GGA-PBEsol predicts that RhCo3 (space group Pm-3m, no. 221) has a C12 of 184.2 GPa, a C44 of 163.4 GPa, a maximum local spin moment of 1.678 Bohr magnetons, a ν_VRH of 0.288, a longitudinal sound velocity vl (polycrystalline) of 6.055 km s⁻¹ and a transverse acoustic velocity vT in polycrystalline form of 3.303 km s⁻¹. HSE12s predicts that Mo4WTa (space group Cmmm, no. 65) has an average volume per atom of 15.8 A^3/atom. PET-MAD-S 1.6 (machine-learned potential) gives half-Heusler SnPdTi (space group F-43m, no. 216) an average volume per atom of 19.6 A^3/atom. mBEEF predicts that Y2InGe (space group Amm2) has an electronic density of states near the Fermi level (within about 0.2 eV) of 0.638 states/eV per atom and an average band velocity magnitude at EF of 3.815 10⁵ m/s. MACE-MPA-0 (machine-learned potential) predicts that BaIr2B2 (space group Fddd) (remark: without LO-TO splitting) has a highest optical phonon frequency at Γ of 645 cm⁻¹. r2SCAN+rVV10 gives GeSi8C (space group R3m) an average volume per atom of 18.3 A^3/atom. HSE06 predicts that WNa3O3F3 (space group R3, no. 146) has a C33 of 70.11 GPa, a C44 of 25.58 GPa, a ν_VRH of 0.269, a longitudinal sound velocity vl (polycrystalline) of 4.306 km s⁻¹, a transverse acoustic velocity vT in polycrystalline form of 2.421 km s⁻¹ and a Debye temperature from elastic constants of 336.8 K. LDA predicts that TaMg2N3 (space group C2/c, no. 15) has a hole eff. mass (directional harmonic avg.) of 0.610 m0. r²SCAN gives GaAlBaSe4 (space group Ama2, no. 40) a calculated energy gap of 2.84 eV. r²SCAN predicts that Al5P3NSb (space group R3m, no. 160) has an average volume per atom of 19.9 A^3/atom. HISS predicts that Ga2Al3As5 (space group Imm2, no. 44) has a calculated energy gap of 2.33 eV. Experimentally, MoSe2 (R3m) has an optical gap of 1.54 eV (nanostructure, 1 layer, photoluminescence). vdW-DF-cx predicts that 3R-MoSe2 (+2.4% equibiaxial strain in (0001), other strain components zero) has a calculated energy gap of 0.73 eV. GGA-PBEsol predicts that Cu3Hg2Ti (space group P-3m1, no. 164) has a frequency of the lowest Γ-point optical mode (negative values denote imaginary frequencies) of 56.31 cm⁻¹. PBEsol on HSE06 bands + spin-orbit coupling gives GeSiO4 (space group Cmmm, no. 65) (ε_biax = -0.8% in the (010) plane) a mean mobility of electrons over crystal directions at room temperature of 319.8 cm² V⁻¹ s⁻¹, an average electron mobility in the strained plane at room temperature of 339.4 cm² V⁻¹ s⁻¹ and a μn (300 K, normal to strain plane) of 280.6 cm² V⁻¹ s⁻¹. HISS gives RbAgAu2Se2 (space group C2/m) (on the lattice of CsAgAu2Se2) a calculated minimum direct energy gap of 2.960 eV. GGA-PBEsol predicts that NbTaCaO6 (space group Cm, no. 8) has an E_form of -2.98 eV atom⁻¹.